DFT results

[HSE06 hybrid DFT] ordered Hf0.5Zr0.25Ti0.25O2 [P-4m2, tetragonal], pressure: 6 GPa: theoretical band gap = 3.80 eV
[r2SCAN meta-GGA] InN4Sc2Y [I4/mmm, tetragonal]: theoretical band gap = 1.05 eV
[r2SCAN meta-GGA] cubic barium titanium oxide, uniaxial strain ε = +1.5% along [110]: theoretical band gap = 2.10 eV [observed: unstrained BaTiO3 (Pm-3m): band gap = 3.41 eV (thermal gap from high-temperature equilibrium conductivity (above 600 C), conductivity minimum vs PO2)]
[HSE06 hybrid DFT] ordered InSe0.75S0.25 [P3m1, trigonal], 17% unlike-species pairs, P3m1 ordering: theoretical band gap = 1.13 eV
[DFT (PBE)] CdGeO7SiSn [P1, triclinic], (001)-plane biaxial strain: -1%: theoretical band gap = 2.19 eV
[r2SCANh] 4H-zinc(II) sulfide, +1.5% (0001) biaxial strain, out-of-plane dimension fixed: theoretical band gap = 3.38 eV [observed: unstrained ZnS (4H, P63mc): band gap = 3.85 eV]
[r2SCAN meta-GGA] AgCu2Ni [P2, monoclinic], +4.5% (001) biaxial strain, out-of-plane dimension fixed: theoretical band gap = 0.00 eV
[r2SCAN meta-GGA] TaW2N3 [R32], on the lattice of TaNb2N3: theoretical band gap = 0.00 eV
[DFT (PBEsol)] AlInO6Zn3 [R3m, rhombohedral], (0001)-plane biaxial strain: -1%: theoretical band gap = 1.32 eV
[PBE0] GaIn3Sb4 [Amm2], +3.6% uniaxial strain along [010]: theoretical band gap = 0.75 eV
[r2SCAN+rVV10] L12 AgPt3 [Pm-3m]: theoretical band gap = 0.00 eV
[DFT (PBE)] Hf2Zr3O10 [I4/mmm], +3% biaxial strain in the (001) plane: theoretical band gap = 2.86 eV
[DFT (PBEsol)] Ca2O6TaZr [P4/mmm, tetragonal]: theoretical band gap = 0.00 eV
[DFT (PBE)] N3RuTaZr [P-6, hexagonal]: theoretical band gap = 0.00 eV
[HSEsol] ordered SnSe0.5S0.5, 2D form, at the lattice parameters of Ge2SeS: theoretical band gap = 1.56 eV
[HSE06 hybrid DFT] AgGaSSe [I212121, orthorhombic]: theoretical band gap = 1.63 eV [observed: AgGaSSe (alloy, I-42d): band gap = 2.33 eV (nanostructure, UV-vis absorption edge extrapolation)]